Simulation summary

LaZn in Pm-3m, on the lattice of LaCd by DFT-PBEsol -> average distance from each atom to its closest neighbor 3.344 Å, ⟨d⟩ from the Zn site to its 8 NNs 3.344 Å
HfWC in P3m1 by DFT-PBE -> formation energy -0.45 eV atom⁻¹
face-centered cubic Pd, -2% biaxial strain in the (001) plane by MEAM (force field) -> volume per atom 14.5 Å³/atom; vs measured: unstrained Pd (Fm-3m): volume 14.71 Å³/atom (diffraction)
body-centered tetragonal In, +1.5% biaxial strain in the (110) plane, other dimensions held by DFT-PBE (remark: doubtful) -> strain energy per atom 4.228 meV/atom
fluorite-type AuIn2 by DFT-r2SCAN -> lowest zone-center optical phonon frequency (negative if imaginary) 114.4 cm⁻¹, dimensionless electron–phonon coupling λ_el-ph 0.410, electron mean free path at room temperature 15.04 nm
cubic ZrN, at 5 GPa by DFT-PBEsol (remark: without LO-TO splitting) -> highest phonon wavenumber at q = 0 (without LO–TO splitting) 519 cm⁻¹
tetragonal SnS2 in I-42d by MS2 -> hole effective mass (harmonic mean over directions) 0.752 m0
hexagonal MoSiC2 in P63mc by DFT-PBEsol (remark: without LO-TO splitting) -> highest phonon wavenumber at q = 0 (without LO–TO splitting) 777 cm⁻¹
hexagonal LiBaAs in P-6m2 by DFT-PBEsol -> lowest zone-center optical phonon frequency (negative if imaginary) 78.89 cm⁻¹
gray tin (Sn), +1.6% biaxial strain in the (110) plane by r²SCAN+SOC -> computed bandgap 0.00 eV; vs measured: unstrained Sn (α (gray tin), Fd-3m): band gap 0.0 eV (zero-gap)
rhombohedral CdCl2 in R-3m, +2.4% biaxial strain in the (0001) plane by PBE+D3(BJ) -> lowest zone-center optical phonon frequency (negative if imaginary) 125.8 cm⁻¹, Tr(κ_L)/3 at room temperature 1.733 W/m·K, lattice contribution to the thermal conductivity normal to the c axis at room temperature 2.235 W/m·K, c-axis κ_lat at room temperature 0.730 W/m·K, orientation-averaged phonon thermal conductivity at room temperature for isotopically pure material 1.741 W/m·K
cubic K3AgBr4 in Pm-3m by DFT (LDA) (remark: doubtful: it includes the strain energy of another functional's geometry) -> enthalpy of mixing ΔH_mix from the Fm-3m end members AgBr and KBr 76.64 meV/atom
TaMoC2 in P-3m1 by DFT (LDA) -> volume per atom 10.6 Å³/atom
cubic TaW2Mo in F-43m by PET-OMAD-S (machine-learned potential) -> bulk modulus K 260 GPa
TaNbC2 in P-3m1 by DFT-r2SCAN -> ρ(300 K) 30.9 μΩ cm
NbIr3 in Pm-3m by PET-OMAD-S (machine-learned potential) (remark: without LO-TO splitting) -> highest phonon wavenumber at q = 0 (without LO–TO splitting) 164 cm⁻¹
tetragonal K2PtBr4 in P4/mmm, +1% biaxial strain in the (001) plane by DFT-r2SCAN -> strain energy per atom 0.550 meV/atom, mean in-plane stress (negative in compression) 0.289 GPa
trigonal ordered Mg0.5Cd0.5S in P3m1, +3% uniaxial strain along [0001] by PBE+D3(BJ) -> strain energy per atom 3.870 meV/atom, uniaxial stress (tension positive) 1.990 GPa
9R Li, +1.12% shear strain between [11-20] and [0001] by MEAM (force field) -> strain energy per atom 0.035 meV/atom, tangential stress 0.048 GPa
tetragonal TiNbCAs in P4/mmm by MACE-MPA-0 (machine-learned potential) -> polycrystalline shear modulus in the Voigt-Reuss-Hill approximation 93.26 GPa, Hill-averaged Young's modulus 241.4 GPa, elastic stiffness coefficient c11 315.4 GPa, elastic stiffness coefficient c12 208.9 GPa, elastic stiffness coefficient c13 74.53 GPa, elastic stiffness coefficient c33 416.3 GPa
tetragonal CsSnP in P4/nmm by DFT-r2SCAN -> volume per atom 41.7 Å³/atom
LiGa in Fd-3m by DFT-PBEsol -> mean ρ_0 × λ over crystal directions 40.51 10⁻¹⁶ Ω m²
hexagonal VAs in P63/mmc, on the lattice of VP by TPSS -> computed bandgap 0.00 eV; vs measured: unstrained VAs (Pnma): band gap 0 eV (metallic, no gap)
AuCu3-type LaPd3, -3.6% biaxial strain in the (001) plane, other dimensions held by PET-OMAD-S (machine-learned potential) -> lowest zone-center optical phonon frequency (negative if imaginary) 70.49 cm⁻¹